First-principles data

Crystal & Symmetry & System & measured & Functional & Remark & Result \\
\hline
Ge$_{4}$Si$_{3}$C$_{3}$ & Cm & aluminum incorporated on the germanium sublattice (site 3 of 4), 1 in 12 & - & GFN1-xTB (tight binding) & - & mean density of states in a window of roughly ±0.4 eV centred on E$_{F}$ 0.212 states/eV per atom \\
lead zirconate titanate 50/50 (Pb$_{2}$ZrTiO$_{6}$) & P4/mmm & - & - & DFT (PBEsol) & - & atomic volume 13.1 Å³ per atom \\
TaSi$_{4}$C$_{5}$ & P3m1 & nitrogen incorporated on the carbon sublattice (site 5 of 5), 1 in 20 & - & DFT (PBEsol) & - & lattice parameter along the a axis 3.124 Å; unit-cell edge length c 13.09 Å; average distance from the impurity site to the 4 nearest atoms 1.931 Å; change in cell volume per atom -0.487 % \\
In2Al3P3As2 & R3m & (11-20) surface, 8.1 Å film & - & HSEsol & - & calculated E$_{g}$^dir 2.249 eV \\
LiBiSn$_{2}$O$_{6}$ & R3 & lead incorporated on the bismuth sublattice, 1 in 4 & - & DFT (PBE) & - & net magnetic moment of the simulation cell (spin only) 0.999 Bohr magnetons; largest atomic spin magnetic moment 0.200 Bohr magnetons \\
PbSnS$_{2}$(010) surface & Amm2 & 8.1 Å film & bulk PbSnS2 (Pnma): optical gap 1.05 eV & HSE06@PBE & - & calculated band gap E$_{g}$ 1.72 eV \\
BaPbS$_{2}$ & R$\bar{3}$m & - & - & DFT (PBE) & - & calculated maximum gap around the Fermi energy 1.748 eV; calculated HOMO-LUMO energy gap ΔE$_{HL}$ 1.748 eV \\
hexagonal indium mononitride(10$\bar{1}$0) surface & - & 6.1 Å film & - & DFT (LDA) & doubtful: it includes the strain energy of another functional's geometry & specific surface energy 1.39 J m⁻² \\
BiSbTe$_{3}$ & P2$_{1}$/m & 2D sheet, 2 layers & - & PBE+D3(BJ) & - & cleaving energy 0.46 J m⁻² \\
SnSi$_{2}$CGe$_{2}$(010) surface & Imm2 & 3.9 Å film & - & PET-OMAD-S (machine-learned potential) & - & specific surface energy 0.85 J m⁻² \\
Zr$_{2}$GeSiO$_{8}$ & I$\bar{4}$ & - & - & HSE06@PBE & - & calculated band gap E$_{g}$ 6.21 eV \\
ordered HfS$_{1.5}$Se$_{0.5}$ & - & neutral sulfur monovacancy (site 1 of 3) in a sheet, 36-atom cell & - & DFT (r2SCAN) & - & work function φ 4.76 eV \\
RuNiAgAl$_{2}$ & I4mm & iridium incorporated on the ruthenium sublattice, 1 in 5 & - & AM05 & doubtful: it includes the strain energy of another functional's geometry & substitution energy -0.81 eV \\
TiSSe & - & tellurium incorporated on the sulfur sublattice in a sheet, 1 in 12 & - & DFT (PBEsol) & - & work function φ 5.43 eV \\
PdZnAl(110) surface & F$\bar{4}$3m & 6.2 Å film & - & DFT (PBEsol) & - & mean nearest-neighbor separation 2.480 Å; film thickness t from the outermost nuclear positions 4.269 Å; smallest interatomic separation 2.451 Å \\
ordered PbS$_{0.5}$Se$_{0.5}$(11$\bar{2}$0) surface & P3m1 & 4.2 Å film & - & hybrid DFT (HSE06) & - & EA 3.24 eV \\
Zn$_{4}$ZrSnSiGeN$_{8}$ & P1 & - & - & DFT (r2SCAN) & - & average distance from Zr to its 4 nearest neighbors 2.072 Å \\
beta-W-type Nb$_{3}$In & - & - & - & DFT (PBE) & - & mean density of states in a window of roughly ±0.4 eV centred on E$_{F}$ 1.357 states/eV per atom \\
Sn$_{2}$GeSe$_{6}$ & P$\bar{3}$1m & 2D sheet, 1 layer & - & HSE06@PBE & - & valence band maximum below the vacuum level 6.26 eV \\
B3 aluminum monophosphide & - & neutral aluminum monovacancy, 32-atom cell & undoped AlP (adamantine, F-43m): band gap 2.41 eV (300 K) & hybrid DFT (HSE06) & - & calculated maximum gap around the Fermi energy 1.075 eV; calculated HOMO-LUMO energy gap ΔE$_{HL}$ 0.640 eV; largest atomic spin magnetic moment 0.285 Bohr magnetons \\
Ge$_{2}$SiN$_{4}$ & Cc & neutral silicon-on-germanium antisite defect (site 2 of 2), 28-atom cell, from the pure elements & - & r²SCAN+D3(BJ) & doubtful: it includes the strain energy of another functional's geometry & defect formation energy -2.58 eV \\
t-hafnium(IV) oxide(100) surface & - & 14.4 Å film & - & vdW-DF-cx & - & valence band maximum below the vacuum level 5.84 eV \\
La1 Rb1 S2 & R-3m, #166 & (11-20) slab, d_slab = 8.5 Å & - & rVV10 & - & calculated E$_{g}$^dir 2.472 eV \\
Ge3Si & P3m1 & In substituting for Ge (site 2 of 6), 1 in 24 & - & DFT (PBE) & - & substitution energy 0.84 eV \\
La$_{3}$CuGeSe$_{7}$ & P6$_{3}$ & arsenic incorporated on the selenium sublattice (site 1 of 3), 1 in 14 & - & DFT (PBEsol) & - & substitution energy 2.03 eV \\
AlZr$_{2}$NbO$_{8}$ & I$\bar{4}$ & - & - & DFT (r2SCAN) & - & lattice parameter along the a axis 4.950 Å; unit-cell edge length c 10.45 Å; calculated density 5.584 g/cm^3; mean nearest-neighbor separation 1.892 Å; average distance from Zr to its 8 nearest neighbors 2.208 Å \\
dhcp metallic silver & - & substitutional palladium (site 1 of 2), 1 in 36 & - & DFT (LDA) & - & lattice parameter along the a axis 2.835 Å; unit-cell edge length c 9.195 Å; average distance from the impurity site to the 12 nearest atoms 2.816 Å; change in cell volume per atom -0.455 % \\
Ta2TiGe2Si4 & C222 & - & - & optB88-vdW & - & mean density of states in a window of roughly ±0.4 eV centred on E$_{F}$ 0.296 states/eV per atom; energy of mixing ΔE$_{mix}$ (reference states: Ta$_{3}$Ge$_{2}$Si$_{4}$ and Ti$_{3}$Ge$_{2}$Si$_{4}$, both in space group C222) -25.78 meV/atom \\
zincite (zinc monoxide) & - & (11$\bar{2}$0) facet, 9.9 Å film & electron affinity 4.38 eV ((11-20) face) & DFT (LDA) & - & EA 5.33 eV \\
cuprostibite (dicopper antimonide) & - & - & a = 4 Å (tP6) & DFT (r2SCAN) & - & lattice parameter along the a axis 4.001 Å; unit-cell edge length c 6.055 Å \\
ordered Sn$_{0.25}$Ge$_{0.75}$S & - & 2D sheet & - & revPBE & doubtful & valence band maximum below the vacuum level 5.15 eV \\
r-boron nitride & R3m & - & - & non-SCC DFTB+LJ (tight binding) & - & conduction-band effective mass 0.81 m0 \\